| Crystal | Symmetry | Theory | K$_0$ [GPa] | experiment |
|---|---|---|---|---|
| triclinic Li$_3$Ga(BO$_3$)$_2$ | P$\bar{1}$ | r²SCAN | 73 | - |
| cubic Mn$_6$ZnGaN$_2$ | Fm$\bar{3}$m | r²SCAN | 120 | - |
| tetragonal PdSe | P4$_2$/m | r²SCAN+rVV10 | 109 | - |
| hexagonal Gd$_2$Fe$_2$I | P6$_3$/mmc | r²SCAN | 37 | - |
| inverse Heusler Fe$_2$CoGe | - | r²SCAN | 179 | - |
| rhombohedral AlS | R3m | r²SCAN | 25 | - |
| orthorhombic RhPdSn | Pnma | r²SCAN | 169 | - |
| monoclinic Ni$_4$O(PO$_4$)$_2$ | P2$_1$/c | r²SCAN+U | 142 | - |
| orthorhombic Cu$_2$HgSe$_2$S | Cmc2$_1$ | r²SCAN | 69 | - |
| rock-salt BaTe | Fm-3m | r²SCAN | 31 | bulk modulus = 29.4 GPa |
| orthorhombic Hf$_4$BN$_2$ | Cmcm | r²SCAN | 219 | - |
| Hf5AgSn3 | P63/mcm | r²SCAN | 126 | - |
| orthorhombic ZrMnFe | Amm2 | r²SCAN | 107 | - |
| orthorhombic SrAu$_2$Cd$_5$ | Immm | r²SCAN | 58 | - |
| tetragonal Ba$_2$NiH$_5$ | I4mm | r²SCAN | 39 | - |
| monoclinic MgTeO$_4$ | P2/c | r²SCAN | 141 | - |